Calculated properties

| formula | symmetry | functional | phonon-limited resistivity at 300 K [μΩ cm] | measured |
|---|---|---|---|---|
| LaCo2B2 | I4/mmm | DFT-r2SCAN | 23 | resistivity 70 μΩ cm (polycrystal, 300 K, DC four-probe) |
| SrZnBi2 | I4/mmm | PBEsol + SOC | 130 | - |
| CrB-type SrGe | Cmcm | DFT-r2SCAN | 36 | - |
| CuGeAsTe | R3m | DFT-r2SCAN | 50 | - |
| Sr3Mg6In5 | Immm | DFT-r2SCAN | 50 | - |
| Ta2C | Pnnm | DFT-r2SCAN | 21 | TaC0.50 (alloy, β (hexagonal Ta2C)): resistivity 80.25 μΩ cm |
| CaNiGa2 | Cmcm | DFT-r2SCAN | 18 | - |
| Ni2AuSn4 | R-3m | DFT-r2SCAN | 10 | - |
| Hf6NiSb2 | P-62m | DFT-r2SCAN | 45 | - |
| HfNb15 | Pm-3m | PBEsol + SOC | 30 | - |
| WCo7 | P-6m2 | DFT-PBEsol | 27 | - |
| CaCu5-type YCu5 | - | DFT-r2SCAN | 9 | - |